Calculated properties

CoAuTl2Al2 (11-20) (space group R-3m, No. 166) (4.2 Å film) was studied in DFT (PBE), where its specific surface energy equals 0.81 J/m².

Within DFT (PBEsol), RuNi3 (100) (space group Pmmn, No. 59) (8.2 Å film) is found to have an avg. NN distance r_NN of 2.458 Å, an extent of the slab's atomic coordinates along the surface normal of 6.102 Å and a smallest interatomic separation of 2.436 Å.

Within MACE-MPA-0 (machine-learned potential), CdHgZnTe3 (space group Imm2, No. 44) is found to have a mean atomic volume of 34.4 Å³ per atom.

Within DFT (PBEsol), HfMoSi (001) (space group Pnma, No. 62) (8.1 Å film) is found to have a specific surface energy of 2.67 J/m².

The (100) surface of IrCoSi2 (space group P21) (13.7 Å film) was studied in DFT (PBEsol), where its avg. NN distance r_NN equals 2.331 Å, its extent of the slab's atomic coordinates along the surface normal equals 12.70 Å and its smallest interatomic separation equals 2.266 Å.

Within MACE-MPA-0 (machine-learned potential), nitrogen-site carbon (site 4 of 8) in GeSi2N4 (space group Pm, No. 6) (1 in 16) is found to have a substitution energy of 2.59 eV.

Within SevenNet-0 (machine-learned potential), LaAuO2 (space group R-3m, No. 166) is found to have an E_form of -2.23 eV atom⁻¹.

Sn3Ge3SeS2Te3 (010) (space group Cm, No. 8) (6.2 Å film) was studied in DFT (PBE), where its conduction band minimum below the vacuum level equals 3.99 eV.

Within DFT-LDA, PdTe2 (space group Pa-3) is found to have a mean atomic volume of 23.1 Å³ per atom. In experiments on PdTe2 (P-3m1), the volume is 23.90 Å³/atom (113 K, diffraction).

Within DFT-LDA, a sheet of GeS2 (germanium(IV) sulfide) (space group P4_2/nmc, No. 137) (2 layers) is found to have a conduction band minimum below the vacuum level of 4.71 eV.

Within PET-MAD-S 1.6 (machine-learned potential), orthorhombic cadmium diphosphide is found to have a mean atomic volume of 23.4 Å³ per atom. Experimentally, it has a volume of 23.07 Å³/atom (diffraction).

Within DFT-LDA, the (10-10) surface of PtCuSn2 (space group P-3m1) (10.6 Å film) is found to have an electronic DOS in a window of about ±0.2 eV centered on the Fermi energy of 0.473 states/eV per atom.